DFT results

crystal, case, theory, computed bandgap [eV], measured
NaCl-type SnTe(001) surface, 19.2 Å thick film, PBEsol, 0.4, "bulk SnTe (rock salt, Fm-3m): band gap = 0.18 eV"